Volume, by material and method

La2NiGa12 (P4/nbm): lab: 19.11 Å³/atom (298 K, diffraction) | calculated: r2SCAN 18.94 Å³/atom
C6H11Cl5OZr (P-1): lab: 13.73 Å³/atom (123 K, diffraction) | calculated: r²SCAN+rVV10 13.24 Å³/atom
C8H24Cl4N2Pb (Cmc21): lab: 11.22 Å³/atom (293 K, diffraction) | calculated: r²SCAN+rVV10 10.71 Å³/atom
Rb2AgVS4 (Fddd): lab: 28.16 Å³/atom (diffraction) | calculated: PBEsol 27.28 Å³/atom; r2SCAN 28.59 Å³/atom; PBE 29.78 Å³/atom; revPBE+D3 27.19 Å³/atom; LDA 25.36 Å³/atom; rev-vdW-DF2 27.49 Å³/atom; HSE06 29.39 Å³/atom; LAK 28.92 Å³/atom
Sr7Pt3 (Pnma): lab: 34.24 Å³/atom (diffraction) | calculated: r2SCAN 34.88 Å³/atom
K3LuSi2O7 (P63/mmc): lab: 15.09 Å³/atom (diffraction) | calculated: r2SCAN 15.25 Å³/atom
LaAg (Pm-3m): lab: 26.58 Å³/atom (diffraction) | calculated: rSCAN 27.78 Å³/atom; PBEsol 26.42 Å³/atom; LDA 25.49 Å³/atom; r2SCAN 27.78 Å³/atom; PBE 28.11 Å³/atom; HSE06 28.25 Å³/atom; revPBE 28.49 Å³/atom; AM05 26.49 Å³/atom
C4H14I6N2Pb (P21/c): lab: 17.88 Å³/atom (293 K, diffraction); 17.43 Å³/atom (173 K, diffraction) | calculated: r²SCAN+rVV10 17.4 Å³/atom
C13H6Cl2N3O2 (P21/c): lab: 12.42 Å³/atom (293 K, diffraction) | calculated: HSE06+D3 12.19 Å³/atom; r²SCAN+D3(BJ) 11.8 Å³/atom; r²SCAN+rVV10 11.65 Å³/atom; rVV10 11.81 Å³/atom
C4H2N4S4 (C2/c): lab: 15.05 Å³/atom (291 K, diffraction) | calculated: r²SCAN+D3(BJ) 14.28 Å³/atom; rVV10 14.11 Å³/atom; HSE06+D3 15.08 Å³/atom; r²SCAN+rVV10 14.1 Å³/atom; PET-OMat-S+D3(BJ) (machine-learned potential) 14.43 Å³/atom; r²SCAN+D3(BJ)-ATM 14.45 Å³/atom; LDA 13.05 Å³/atom
BaAg2Hg2O4 (P4/nbm): lab: 18.11 Å³/atom (diffraction) | calculated: r2SCAN 18.33 Å³/atom; r²SCAN+rVV10 17.87 Å³/atom; PBE 19.15 Å³/atom
EuMn2O5 (Pbam): lab: 11.26 Å³/atom (diffraction) | calculated: r2SCAN 11.21 Å³/atom; r²SCAN+U 11.36 Å³/atom
C24H56BiI9N4 (P-1): lab: 12.49 Å³/atom (290 K, diffraction) | calculated: PBEsol 12.5 Å³/atom; PET-MAD-S 1.6 (machine-learned potential) 12.87 Å³/atom
monoclinic Mo8O23 (P2/c): lab: 14.21 Å³/atom (diffraction) | calculated: r²SCAN+U 14.33 Å³/atom
KGa2Cl7 (Pna21): lab: 28.30 Å³/atom (diffraction) | calculated: r²SCAN+rVV10 27 Å³/atom
leucophanite (NaCaBeSi2O6F): lab: 11.42 Å³/atom (diffraction); 11.37 Å³/atom (diffraction) | calculated: r2SCAN 11.31 Å³/atom